First-principles data

Calculations on boron at the phosphorus position in cubic BaIrP (P213, cubic) (1 out of 8) with PBEsol yield a substitutional energy of 2.79 eV.
With r²SCAN, we obtain for a neutral phosphorus-on-palladium antisite (10-fold site) in trigonal P3Pd6Y2 (P31m, trigonal) (relative to the pure elements, supercell of 33 atoms) a defect formation enthalpy ΔHf of 0.58 eV.
With PBEsol, we obtain for monoclinic AgSSeY (P21, monoclinic) a bulk modulus B of 64 GPa.
Calculations on a neutral P-on-In antisite (site 1 of 7) in In7N2PAs4 (Imm2) (28-atom cell, from the pure elements) with PBEsol yield a defect formation enthalpy ΔHf of 0.22 eV.
With PBEsol, we obtain for tetragonal Ag3Cu (P4/nmm, tetragonal) (remark: without LO-TO splitting) a highest Γ-point phonon frequency of 218 cm^-1.
With PBEsol, we obtain for monoclinic AsNbO4 (Pc, monoclinic) a calculated maximum gap around the Fermi energy of 2.058 eV and a calculated E_LUMO − E_HOMO of 2.058 eV.
Calculations on the (100) surface of WNiAl (Cmmm) (8.1 Å film) with r²SCAN+rVV10 yield a surface energy per unit area of 2.71 J/m2.
With PET-OMat-S (machine-learned potential), we obtain for monoclinic S2SiTe3Y6 (C2/m, monoclinic) a mean atomic volume of 25.8 Å³ per atom.
With HSE06, we obtain for lutetium at the niobium position in M-NbO4Y (1 out of 4) a calculated maximum gap around the Fermi energy of 3.060 eV, a calculated E_LUMO − E_HOMO of 1.858 eV, a net magnetic moment of the simulation cell (spin only) of 2 μB and a maximum site-projected spin moment of 0.655 μB. In experiments on undoped NbO4Y (monoclinic fergusonite, C2/c), the band gap is 4.55 eV (powder, UV-vis diffuse reflectance).
With r²SCAN, we obtain for the (111) surface of VRu3 (Pm-3m) (8.7 Å film) a near-Fermi-level density of states (DOS, window half-width ≈ 0.2 eV) of 0.972 states/eV per atom.
With r²SCAN+rVV10, we obtain for a neutral Cl vacancy (next to 3 Mn) in MgMn2Cl6 (C2/m) (36-atom cell) (remark: not the ground state) a net magnetic moment of the simulation cell (spin only) of 39 μB and a maximum site-projected spin moment of 4.569 μB.
With r²SCAN, we obtain for a (100)-oriented surface of tetragonal GaPt8 (I4/mmm, tetragonal) (t_film = 8.3 Å) an E_vac − EF of 5.21 eV.
Calculations on a neutral tellurium vacancy defect (site 3 of 4) in orthorhombic Mo3Te8V (Pmm2, orthorhombic) (24-atom host supercell) with LDA yield a near-Fermi-level density of states (DOS, window half-width ≈ 0.4 eV) of 0.416 states/eV per atom, a net magnetic moment of the simulation cell (spin only) of 0.000 μB and a maximum site-projected spin moment of 0.000 μB.
With PBEsol, we obtain for a neutral gold-on-magnesium antisite in tetragonal AuCuMg4 (I422, tetragonal) (48-atom host supercell) a near-Fermi-level density of states (DOS, window half-width ≈ 0.4 eV) of 0.360 states/eV per atom.
Calculations on the (10-10) surface of La3IrNi2Sn3 (P-62m) (12.8 Å film) with PBEsol yield a surface energy per unit area of 1.21 J/m2.
Calculations on a (110)-oriented surface of Heusler HfNi2Sn (t_film = 8.8 Å) with PBEsol yield a surface energy per unit area of 1.69 J/m2.
Calculations on a (11-20)-oriented surface of trigonal AgAu2InSb (P3m1, trigonal) (t_film = 4.3 Å) with r²SCAN+SOC (remark: doubtful: it includes the strain energy of another functional's geometry) yield a surface energy per unit area of 0.57 J/m2.
With PBEsol, we obtain for a (110)-oriented surface of cubic AlIrMgRh (F-43m, cubic) (t_film = 6.4 Å) an E_vac − EF of 4.58 eV.
With vdW-DF3-opt2, we obtain for a (11-20)-oriented surface of rhombohedral In5NP4 (R3m, rhombohedral) (t_film = 8.1 Å) a CBM depth below vacuum of 4.64 eV.
Calculations on tetragonal AuIn2Mg2PdZr2 (P-4m2, tetragonal) with PBEsol (remark: doubtful) yield a formation energy referenced to the F-43m phases of MgZrPdIn and MgZrAuIn of -6.748 meV per atom.
With HSE06, we obtain for PdTe5 (P2/m) (remark: doubtful: it includes the strain energy of another functional's geometry) a formation energy per atom of -0.15 eV atom⁻¹.
Calculations on monoclinic Mg5O6Sr (C2/m, monoclinic) with vdW-DF-cx (remark: doubtful: it includes the strain energy of another functional's geometry) yield a formation energy per atom of -2.84 eV atom⁻¹.
With r²SCAN, we obtain for CaCrO4 (Imma) a formation energy per atom of -2.42 eV atom⁻¹. As measured, CaCrO4 (tetragonal, I41/amd) has a formation enthalpy of -1379 kJ/mol.
With optB88-vdW, we obtain for orthorhombic Ag2S4SiZn (Pmn21, orthorhombic) a hole effective mass (harmonic mean over directions) of 0.998 m₀.